Formula; Space group; Case; Theory; Remark; Result; observed
Ni2CuSn; P4/mmm; on the lattice of Pd2CuSn; PBEsol; -; net magnetization 0.0 μB per atom; -
cubic Pb2HfTiO6; Fm-3m; -; PBEsol; -; atomic volume 13 Å^3/atom; -
α-Li3N; -; -1% biaxial strain in the (0001) plane; r2SCAN+D4; without LO-TO splitting; ω_max(Γ) 687 1/cm; -
Ba2Au3Pb4As; P-4m2; -; PET-MAD-S 1.6 (machine-learned potential); without LO-TO splitting; ω_max(Γ) 129 1/cm; -
trigonal Sn4Pb; P-3m1; -; r2SCAN; -; atomic volume 28 Å^3/atom; -
orthorhombic BeSiN2; Pna2_1; +1.5% biaxial strain in the (001) plane, other dimensions held; PBEsol; -; computed E_gap 5.0 eV; -
cubic HfNi4Cd; F-43m; -; AM05; -; near-Fermi-level density of states (DOS, window half-width ≈ 0.2 eV) 0.702 states/eV per atom; -
monoclinic Ga2Si2O7; C2/m; -; GW (G0W0@HSE06); -; computed min. direct gap 6.942 eV; -
hexagonal TiNi6Zn; P-6m2; -; PBEsol; -; net magnetization 0.1 μB per atom; -
Al4Si2SeS; P1; -; WC; -; E_form -0.3 eV per atom; -
α-O; C2/m; started as C2/c; HSE06+D3(BJ); -; net magnetization 1.0 μB per atom; -
orthorhombic Au; Cmcm; -; BEEF-vdW; -; "speed of sound (shear waves, polycrystal) 1.095 km/s; Debye temperature from elastic constants 139.2 K"; "Au (Fm-3m): transverse speed of sound 1.2 km/s (polycrystal, 295 K); Au (phase not stated): Debye temperature 165 K (limit as T approaches 0 K)"